DFT results

PBEsol run on (010)-oriented Nb2Ti2CN3 surface [C2/m], 6.1 Å thin film finished: density of states within about 0.2 eV of the Fermi energy = 0.492 states/eV per atom
HSE06 run on Rb3MgH5 [I4/mcm] finished: calculated width of the largest electronic gap close to E_F = 4.061 eV, calculated occupied-unoccupied gap = 4.061 eV
PBEsol run on CoPt3 [Pm-3m], V substituting for Co, 1 in 8 (remark: doubtful) finished: energy of substitution = -1.73 eV
r2SCAN run on Sn3Cu8 [C2/m] finished: ΔE_f = 0.10 eV per atom
PBEsol run on mercury tungstate [C2/c], S at the O position (4-fold site), 1 in every 16 substituted finished: energy of substitution = 2.41 eV
PBEsol run on rock-salt SrS [Fm-3m], (001) surface, 14.9 Å film finished: IP = 4.58 eV
r2SCAN run on Ag2BaGeSeS3 [Cm] finished: volume = 24.5 Å³/atom
r2SCAN-L run on Al5InN3P3 [P3m1], neutral vacant P site (next to 1 Al and 3 In), 48-atom supercell, referenced to the pure elements (remark: doubtful: it includes the strain energy of another functional's geometry) finished: defect formation enthalpy ΔH_f = -0.64 eV
r2SCAN run on AgMg2Ca3 [P4/mmm] finished: volume = 29.0 Å³/atom
MACE-MPA-0 (machine-learned potential) run on copper germanide [P6_3/mmc] finished: volume = 12.9 Å³/atom
r2SCAN run on (0001)-oriented Pb3Ba surface [R-3m], 22.6 Å thin film finished: calculated electronic band gap = 0.00 eV; vs experimental value: bulk Pb3Ba (R-3m): band gap 0 eV (a metal, no gap)
r2SCAN run on Mn2GeO4, (010) film, about 14 Å thick, with Co for the outermost Mn finished: E_vac − E_CBM = 4.30 eV
N12 run on (100)-oriented CaBaTe4 surface [P4/nbm], 3.4 Å thin film (remark: doubtful: it includes the strain energy of another functional's geometry) finished: specific surface energy = 0.42 J m-2
r2SCAN run on RbKZrCl6 [I-4] finished: static dielectric constant κ = 7.9
HSE06 run on TiSiO4 [F-43m], Hf substituting for Ti, 25% Hf finished: a = 7.950 angstrom, average distance from the dopant site to its 4 nearest neighbors = 1.920 angstrom, ΔV/V (per-atom volumes) = 3.126 %
optPBE-vdW run on Ga4In3Sb7 [P1], neutral vacant Sb site (site 3 of 7), 28-atom supercell finished: calculated occupied-unoccupied gap = 0.000 eV